First-principles data

When Ge substituting for Be in wurtzite BeO (P63mc) (1 in 36) is calculated with DFT-HSE06, the calculated widest gap near the Fermi level is 4.797 eV and the calculated gap between filled and empty levels is 4.797 eV. Experiment gives undoped BeO (wurtzite, P63mc) a band gap of 10.6 eV.
When a Ru-on-Fe substitution (Ru_Fe) in tetragonal Sr2FeO3F (I4mm, tetragonal) (on 1 of 4 sublattice sites) is calculated with DFT-PBEsol, the calculated gap between filled and empty levels is 0.000 eV.
When AuBi2Sb (R-3m) is calculated with DFT-PBEsol, the density of states within about 0.4 eV of the Fermi level is 0.460 states/eV per atom.
We ran PET-MAD-S 1.6 (machine-learned potential) on a neutral Al vacancy (V_Al) (site 3 of 4) in orthorhombic ZrCu4Al8 (Immm, orthorhombic) (26-atom host supercell, chemical potentials taken from the elemental phases) and found that its formation energy is 0.67 eV.
When hexagonal LaH3O3 is calculated with DFT-HSE06, the calculated widest gap near the Fermi level is 5.415 eV and the calculated gap between filled and empty levels is 5.415 eV.
We ran optPBE-vdW on Cs2KMoBr4Cl2 (I4/mmm) (remark: doubtful: the cell and its end members may not have kept one structure) and found that its energy of mixing from Cs2KMoBr6 and Cs2KMoCl6 in the Fm-3m structure is 2.541 meV/atom.
We ran DFT-r2SCAN on Cd substituting for Mg in MgLaPt2Al2 (P-3m1) (1 in 6) and found that its lattice constant a is 4.380 Å, its lattice constant c is 7.154 Å, its mean distance from the doped site to its 12 nearest neighbours is 2.879 Å and its change in volume per atom is 0.222 %.
When a 2D slab of monoclinic TiSn2S2Se4 (C2/m, monoclinic) (2-layer-thick film) is calculated with r2SCAN+D3(BJ), the ionization energy is 5.98 eV.